First-principles data

InGa₄N₅ (R3̄m, No. 166) by PBE -> theoretical minimum direct band gap 0.888 eV; vs experimental value: InGa4N5 (alloy, P63mc): band gap 2.58 eV (film, 51 nm, band-edge photoluminescence peak)
Bi₃SbSe₃Te₃ (Pm, No. 6) by HSE03 -> theoretical minimum direct band gap 0.611 eV
Ca₂Sr₂Sb₂O (Imm2, No. 44) by r2SCAN -> theoretical minimum direct band gap 1.405 eV
ZrSiC₂ (P6₃mc, No. 186), (101̄0) plane strained biaxially by -2% by HSE06@PBE (remark: doubtful: the k-points may have missed a band edge, or a crossing of bands) -> theoretical minimum direct band gap 1.456 eV
AlInPAs (Pm, No. 6), uniaxially strained by -1.5% along [010] by HSE06@PBE -> theoretical minimum direct band gap 1.623 eV
alpha-quartz beryllium fluoride (P3₁21, No. 152) by GLLB-SC -> theoretical minimum direct band gap 14.75 eV
Sn₃TiS₇Se (P3m1, No. 156) by HSE06 -> theoretical minimum direct band gap 0.985 eV
bismuth antimonide (BiSb) (R3m, No. 160) by PBE0 -> theoretical minimum direct band gap 1.058 eV
sphalerite (zinc sulfide) by r²SCAN+D3(BJ) -> theoretical minimum direct band gap 2.774 eV; vs experimental value: band gap 3.7 eV (295 K, optical transmission)
sodium chloride (NaCl) (Fm3̄m, No. 225), cell parameters taken from NaBr by HSE06@PBE -> theoretical minimum direct band gap 5.684 eV; vs experimental value: unstrained NaCl (rock-salt, Fm-3m): band gap 8.5 eV (approximate)
Al₅InN₆ (Cm, No. 8) by r2SCAN -> theoretical minimum direct band gap 3.187 eV
Ti₃HfO₈ (Pm, No. 6) by PBE0 -> theoretical minimum direct band gap 5.448 eV
Bi₂ScBO₆ (R3, No. 146) by LAK -> theoretical minimum direct band gap 4.035 eV
SnHf₂Sr₃O₉ (P4/mmm, No. 123), +1.8% shear deformation between [110] and [001] by PBE -> theoretical minimum direct band gap 3.117 eV
NbLaSr₂O₆ (Pmm2, No. 25), (001) plane strained biaxially by -1.5% by PBE -> theoretical minimum direct band gap 2.893 eV
Hf₃GeSi₂N₈ (Pm, No. 6) by GLLB-SC -> theoretical minimum direct band gap 3.686 eV
LiK₅F₆ (P3̄m1, No. 164) by PBEsol -> theoretical minimum direct band gap 5.831 eV
PbSnI6 (R3) by PBEsol+D3 -> theoretical minimum direct band gap 0.751 eV
Mo₃WS₈, 2D form, uniaxially strained by +3% along a shortest lattice vector by GLLB-SC -> theoretical minimum direct band gap 2.045 eV
Sn₂Ni₂ZrHf (R3m, No. 160) by LDA -> theoretical minimum direct band gap 0.926 eV
HgB₂TiO₆ (R3̄, No. 148), (0001) plane strained biaxially by +1.5%, remaining dimensions unchanged by PBEsol+U -> theoretical minimum direct band gap 2.432 eV
ZnMgSe₂ (Pmn2₁, No. 31) by HSE06@PBE -> theoretical minimum direct band gap 2.913 eV
AlInYN₃ (I4mm, No. 107) by PBE0@PBE -> theoretical minimum direct band gap 2.667 eV
cubic barium titanate by HSE06 -> theoretical minimum direct band gap 3.302 eV; vs experimental value: band gap 3.41 eV (thermal gap from high-temperature equilibrium conductivity (above 600 C), conductivity minimum vs PO2)